| Formula | Symmetry | Method | Remark | Result | experimental value |
|---|---|---|---|---|---|
| La<sub>2</sub>ScAlO<sub>6</sub> | R-3 | PBEsol, harmonic | - | softest optical mode frequency at q = 0 in GGA-PBEsol (negative if unstable) -14 cm^-1; highest Γ-point phonon frequency without LO-TO splitting (PBEsol) 719 cm^-1; PBEsol frequency of the softest cell-doubling mode (negative values denote imaginary modes) 59 cm^-1; maximum lattice vibrational frequency at the PBEsol level 719 cm^-1 | - |
| Ca5NiCd4 | P-1 | r2SCAN | - | volume 28 Å³ per atom | - |
| MnAlSi | P4/nmm | PBE | - | calculated E<sub>g</sub>^dir 0.82 eV | - |
| ZrPtGe | Pnma | HSE06 | - | volume 17 Å³ per atom | volume = 16.91 Å³/atom (295 K, diffraction) |
| AgTeS | Cc | r2SCAN | - | mass density 5.57 g/cm3; energy above the convex hull of competing phases 61 meV per atom; atomization energy per atom 2.71 eV per atom | - |
| Na<sub>5</sub>Mn<sub>6</sub>Pd<sub>12</sub>O<sub>36</sub> | Cm | r2SCAN+U | the magnetic order is undecided | magnetic moment 0.1 μB/atom | - |
| NbB<sub>2</sub> | I4<sub>1</sub>/amd | PBE | - | volume 9 Å³ per atom | - |
| MnBr<sub>2</sub> | P-1 | r2SCAN+rVV10 | - | mass density 4.60 g/cm3; energy above the convex hull of competing phases 20 meV per atom; atomization energy per atom 3.34 eV per atom | MnBr2 (CdI2 type, P-3m1): density = 4.385 g/cm³ (298 K, pycnometry in toluene); MnBr2 (P-3m1): cohesive energy = 3.09 eV per atom (heats of formation) |